CeNiCd (P-62m, #189) | SG4 | V/N 19.8 Å3/atom
Cu2FeAlO4 (P-31m, #162) | r2SCAN meta-GGA | V/N 10.6 Å3/atom
BaAgPS4 (I-4, #82) | HSE06 hybrid DFT | V/N 30.0 Å3/atom
Al2Mo5 (C2/m, #12) | HSE06 hybrid DFT | V/N 15.3 Å3/atom
RePt3O6 (Cmmm, #65) | SOGGA | V/N 11.2 Å3/atom
GaSCl (R3m, #160) | rev-vdW-DF2 | V/N 23.4 Å3/atom
VMn2 (Fd-3m) | BLYP | V/N 12.2 Å3/atom
Zr3AlN (Cmcm), -0.8% biaxial strain in the (010) plane | HSE06 hybrid DFT | V/N 17.2 Å3/atom
Pb2CdSnTe4 (Cccm) | PET-OMat-S (machine-learned potential) | V/N 33.1 Å3/atom
Al2Te5 (C2/m, #12) | DFT (PBEsol) | V/N 30.0 Å3/atom
alpha-cristobalite GeO2 (P41212) | PET-MAD-S 1.6 (machine-learned potential) | V/N 14.7 Å3/atom; vs expt.: GeO2 (P42/mnm): volume = 9.20 Å³/atom (diffraction)
InGa7Te3Se5 (P3m1) | rev-vdW-DF2 | V/N 27.6 Å3/atom
Ge3Si2C (Cm, #8), at 3 gigapascals | PET-OMAD-S (machine-learned potential) | V/N 16.9 Å3/atom
stannite Cu2CdGeTe4, -1.2% (001) biaxial strain | SOGGA | V/N 27.4 Å3/atom
y-yttrium disilicate | PET-OMat-S (machine-learned potential) | V/N 13.2 Å3/atom; vs expt.: volume = 12.79 Å³/atom (diffraction)
Sc3Ga2Al2N7 (R3m) | PET-OMAD-S (machine-learned potential) | V/N 9.8 Å3/atom
BaHfS4 (C2/c) | HSE06 hybrid DFT | V/N 29.8 Å3/atom
WSn2S6 (C2/m), -2% uniaxial strain along [010] | r²SCAN+rVV10 | V/N 22.0 Å3/atom
LiCoC4O4 (P-43m, #215) | r2SCAN meta-GGA | V/N 17.2 Å3/atom
K2Na2PoTe (P4/nmm, #129) | DFT (PBEsol) | V/N 35.3 Å3/atom
RhCo3Ag3Cu (P-4m2, #115) | SevenNet-l3i5 (machine-learned potential) | V/N 14.2 Å3/atom
SiCoGe (Pnma, #62) | DFT (PBEsol) | V/N 13.8 Å3/atom
ordered InAs0.875Sb0.125 (P-4m2, #115), +3.6% (001) biaxial strain | r²SCAN+D3(BJ)-ATM | V/N 29.8 Å3/atom
WAu3 (Pmmn, #59), +0.75% axial strain in the [010] direction | DFT (PBEsol) | V/N 16.6 Å3/atom
α-oxygen, at 4.5 gigapascals | rVV10 | V/N 12.7 Å3/atom
C16H6Cl2N4 (P21/c, #14), at 4 gigapascals | HSE06+D3(BJ) | V/N 9.5 Å3/atom; vs expt.: C16H6Cl2N4 (P21/c) at ambient pressure: volume = 11.69 Å³/atom (296 K, diffraction)
Pb2TiBiSe6 (R-3, #148), -2% (0001) biaxial strain | SevenNet-l3i5 (machine-learned potential) | V/N 28.0 Å3/atom
ScAg2GaS4 (C2, #5), C2 ordering | PET-MAD-S 1.6 (machine-learned potential) | V/N 22.8 Å3/atom
Co5NiCu4 (P3m1, #156) | SevenNet-0 (machine-learned potential) | V/N 11.3 Å3/atom
TiMo5Al2 (P-4m2, #115) | HSE06 hybrid DFT | V/N 15.0 Å3/atom
VTaGe (I4/mmm, #139) | HSE12s | V/N 15.9 Å3/atom
CdHg3Zn4S8 (P3m1, #156) | SevenNet-0 (machine-learned potential) | V/N 23.4 Å3/atom